First-principles data

With optB86b-vdW, we obtain for beta-RuTa a V/N of 15.7 A^3/atom. In the lab, RuTa (Pm-3m) shows a volume of 16.19 Å³/atom (diffraction).
With PBE+D3, we obtain for anhydrous lithium hydroxide (No. 160) a V/N of 7.7 A^3/atom. In the lab, LiOH (P4/nmm) shows a volume of 9.08 Å³/atom (diffraction).
With MACE-MPA-0 (machine-learned potential), we obtain for titanium monoaluminide (No. 187) ((0001) plane strained biaxially by -2%) a V/N of 16.0 A^3/atom.
With optB88-vdW, we obtain for Nb2LiO5 (No. 65) a V/N of 12.4 A^3/atom.
Calculations on SnCO4 (No. 5) (external pressure of 7.5 GPa) with DFT (PBE) yield a V/N of 10.6 A^3/atom.
With DFT (PBEsol), we obtain for δ-WN (P-6m2) a V/N of 10.1 A^3/atom. Measurements on it find a volume of 10.23 Å³/atom (diffraction).
Calculations on B2 MnHg (uniaxial [001] strain of +1%) with PET-OMat-S (machine-learned potential) yield a V/N of 18.5 A^3/atom. Experiment gives unstrained MnHg (Pm-3m) a volume of 18.38 Å³/atom (diffraction).
Calculations on Ge4Se3S (Pm-3m) with MACE-MPA-0 (machine-learned potential) yield a V/N of 22.1 A^3/atom.